PET-OMAD-S (machine-learned potential) gives Ga3AlPSb3 [R3m, #160] a volume of 26.5 Å³ per atom. PBEsol gives MnCo2Sn [Fm-3m, #225] ((111)-plane biaxial strain: +0.5%) a volume of 12.9 Å³ per atom. Measurements on unstrained MnCo2Sn (Fm-3m) find a volume of 13.57 Å³/atom (diffraction). PET-MAD-S 1.6 (machine-learned potential) predicts that Zr4CN3 [Cmmm, #65] has a volume of 12.4 Å³ per atom. vdW-DF3-opt1 gives Cd2SeTe [P4/nmm] a volume of 25.0 Å³ per atom. HSE06 predicts that ZrSn5Ga2O2 [Amm2, #38] has a volume of 20.6 Å³ per atom. PBEsol gives Zr4C [Pm-3m, #221] a volume of 19.2 Å³ per atom. PET-OMat-S+D3(BJ) (machine-learned potential) predicts that C18H16Cl2N4Pd [P-1, #2] (2 GPa) has a volume of 9.3 Å³ per atom. In experiments on C18H16Cl2N4Pd (P-1) at ambient pressure, the volume is 10.46 Å³/atom (100 K, diffraction). OFR2 gives Ca2Cu2PAs [P-6m2] a volume of 18.7 Å³ per atom. r2SCAN+rVV10 gives magnesium monosulfide [Cmcm, #63] a volume of 20.0 Å³ per atom. In the lab, MgS (Fm-3m) shows a volume of 17.61 Å³/atom (diffraction). LDA gives CsCl-type iron monoaluminide a volume of 11.2 Å³ per atom. In experiments on FeAl (Pm-3m), the volume is 12.32 Å³/atom (diffraction). rev-vdW-DF2 gives Sc2H2FBr3 [P3m1] a volume of 16.9 Å³ per atom. PBEsol gives Ag5In2Sn2 [P-3m1, #164] (0.5 GPa) a volume of 20.1 Å³ per atom. rev-vdW-DF2 predicts that V3TaS2Se4Te2 [P3m1, #156] has a volume of 21.1 Å³ per atom. MACE-MPA-0 (machine-learned potential) predicts that CaPb3 [Pm-3m] has a volume of 30.3 Å³ per atom. In the lab, it shows a volume of 29.25 Å³/atom (diffraction). PBEsol gives Mg3VNi4 [R-3m, #166] (uniaxially strained by -0.8% along [11-20]) a volume of 13.1 Å³ per atom. PBEsol predicts that Ag2Cd3Sn [C2/m, #12] has a volume of 20.0 Å³ per atom. PBEsol gives CrTeO6 [P4/mmm, #123] a volume of 12.6 Å³ per atom. PBEsol gives Ba7Y3O2 [Cmmm, #65] a volume of 35.3 Å³ per atom. AM05 gives ZrNi2As2 [I4/mmm] a volume of 14.6 Å³ per atom. PET-MAD-S 1.6 (machine-learned potential) predicts that SrCF [C2/m, #12] has a volume of 17.7 Å³ per atom. PBEsol gives nickel digermanide [Cmce, #64] ((010)-plane biaxial strain: +2%) a volume of 15.1 Å³ per atom. r²SCAN gives RhSn [P213] a volume of 17.2 Å³ per atom. In experiments on RhSn (P213), the volume is 16.90 Å³/atom (diffraction). r²SCAN gives GaAlN2 [P3m1, #156] (ordered P3m1 structure with 38% unlike-atom pairs) a volume of 10.9 Å³ per atom. rigid-ion Morse (force field) gives GeSn3O8 [P2/m, #10] a volume of 11.3 Å³ per atom. r²SCAN predicts that Au5Sn [C2/m, #12] has a volume of 18.5 Å³ per atom. As measured, Au5Sn (R32) has a volume of 17.88 Å³/atom (diffraction). HSE06+D3 gives gamma-glycine (C2H5NO2) [P31, #144] (4 GPa) a volume of 6.9 Å³ per atom. Measurements on C2H5NO2 (P31) at ambient pressure find a volume of 7.84 Å³/atom (295 K, diffraction). r²SCAN gives W3Ni4 [I4/mmm] a volume of 12.8 Å³ per atom. PBEsol predicts that Nb3Mn5Co3Zn [P3m1, #156] (uniaxially strained by -1.5% along [0001]) has a volume of 12.2 Å³ per atom. MACE-MPA-0 (machine-learned potential) predicts that AlGaMgO4 [R3m] has a volume of 10.6 Å³ per atom. r2SCAN+SOC gives HfTiNbPb [P4mm] a volume of 20.0 Å³ per atom. r²SCAN gives copper(II) sulphide [P3m1, #156] a volume of 17.3 Å³ per atom. Measurements on CuS (P63/mmc) find a volume of 16.97 Å³/atom (diffraction). SevenNet-0 (machine-learned potential) predicts that Fe2Co3Ni2 [R3m, #160] has a volume of 10.3 Å³ per atom.